Simulation summary

TaNb3O8 (C2/m), +2% uniaxial strain along [100]; MACE-MPA-0 (machine-learned potential); cell volume per atom: 12.2 Å^3/atom
InSe (F-43m); PBE+D3(BJ); cell volume per atom: 34.4 Å^3/atom
trigonal tellurium (P3121, no. 152), under biaxial strain of +1.5% in the (0001) plane; PBEsol+D3; cell volume per atom: 32.0 Å^3/atom; vs observed: unstrained Te (P3121): volume 34.00 Å³/atom (diffraction)
ScBN2 (P3m1, no. 156); WC; cell volume per atom: 10.0 Å^3/atom
1T-HfSe2 (P-3m1), at 2 GPa; LDA; cell volume per atom: 22.4 Å^3/atom
B2 NbRu (Pm-3m); GGA-PBE; cell volume per atom: 15.9 Å^3/atom; vs observed: volume 16.14 Å³/atom (diffraction)
Sn5Ge3O8 (Imm2, no. 44); rVV10; cell volume per atom: 17.4 Å^3/atom
VW (Cmmm, no. 65), under biaxial strain of -1.5% in the (001) plane; CHGNet 0.3.0 (machine-learned potential); cell volume per atom: 14.8 Å^3/atom
PbAl2HfO6 (R32); SevenNet-0 (machine-learned potential); cell volume per atom: 10.7 Å^3/atom
Y5Sb3 (P63/mcm, no. 193), -1% strain applied along the [1-100] axis; GGA-PBEsol; cell volume per atom: 26.5 Å^3/atom
Bi4GeTe7 (P-3m1, no. 164); rev-vdW-DF2; cell volume per atom: 33.3 Å^3/atom
lithium orthotitanate (Cmcm, no. 63), -0.5% strain applied along the [001] axis; PET-OMat-S+D3(BJ) (machine-learned potential); cell volume per atom: 9.7 Å^3/atom
WMoS2Se2 (Cm, no. 8), +3.6% strain applied along the [001] axis; PBE+D3(BJ); cell volume per atom: 18.9 Å^3/atom
In6SbAs2P3 (P31m, no. 157), under biaxial strain of +2% in the (0001) plane; GFN1-xTB (tight binding); cell volume per atom: 28.8 Å^3/atom
Mn3Co2O5 (R-3m, no. 166), under biaxial strain of -2.25% in the (11-20) plane; rigid-ion Morse (force field); cell volume per atom: 10.1 Å^3/atom
Cd3BeS3Se (R3m, no. 160); GGA-PBEsol; cell volume per atom: 22.4 Å^3/atom